Cd2ZnSe3 (Cmc21) was studied in HSE12, where its calculated electronic band gap equals 2.1 eV. As measured, Cd2ZnSe3 (alloy, P63mc) has a band gap of 1.99 eV (295 K, photoluminescence). The (110) surface of Sc6N5 (C2/m) (13.6 Å film) was studied in vdW-DF3-opt1, where its calculated electronic band gap equals 0.0 eV. the CaTlSbCl6(11-20) surface (P312, No. 149) (7.0 Å film) was studied in hybrid DFT (HSE06), where its calculated electronic band gap equals 4.3 eV. The (10-10) surface of Ta2AgAl3 (P63/mmc) (4.5 Å film) was studied in r²SCAN+SOC, where its calculated electronic band gap equals 0.0 eV. Within DFT-PBEsol, the HgGeSe(100) surface (P2_1/m, No. 11) (3.9 Å film) is found to have a calculated electronic band gap of 1.0 eV. Within HISS, the (110) surface of Pb3SnSe4 (P4/mmm) (15.1 Å film) is found to have a calculated electronic band gap of 0.8 eV. Within DFT-PBEsol, TiCu2Ga (Fm-3m, No. 225) is found to have a calculated electronic band gap of 0.0 eV. Within PBEsol+DMFT, RuI3 (P-31m) is found to have a calculated electronic band gap of 0.0 eV. the LaTaO4(101) surface (I4_1/a, No. 88) (9.7 Å film) was studied in hybrid DFT (HSE06), where its calculated electronic band gap equals 5.3 eV. Within hybrid DFT (HSE06), BaMg2PtAu (Fmm2) is found to have a calculated electronic band gap of 0.0 eV. Within hybrid DFT (HSE06), the Ca3Ga2Ge2(010) surface (Immm, No. 71) (6.7 Å film) is found to have a calculated electronic band gap of 0.0 eV. the Nb2Te3(110) surface (P2_1/m, No. 11) (9.5 Å film) was studied in HISS, where its calculated electronic band gap equals 0.7 eV. Zn2Ga2Al3 (C2/m, No. 12) was studied in HSE03, where its calculated electronic band gap equals 0.0 eV. The (010) surface of Ba2ThAg2Se5 (C2/m) (8.7 Å film) was studied in hybrid DFT (HSE06), where its calculated electronic band gap equals 2.3 eV. Within HSE06+D3, ScTeI (Pmmn, No. 59) is found to have a calculated electronic band gap of 1.5 eV. Within DFT (LDA), γ-Ge3N4 (Fd-3m) is found to have a calculated electronic band gap of 2.1 eV.